Calculated properties

compound & system & method & calculated direct gap E$_{g}$,dir [eV] & experiment \\
\hline
β-tridymite SiO$_{2}$ & shear strain of +2.4% between the [1$\bar{1}$00] and [0001] directions & DSH & 10.55 & unstrained SiO2 (P42/mnm): optical gap 8.75 eV (single crystal, 290 K, optical absorption threshold) \\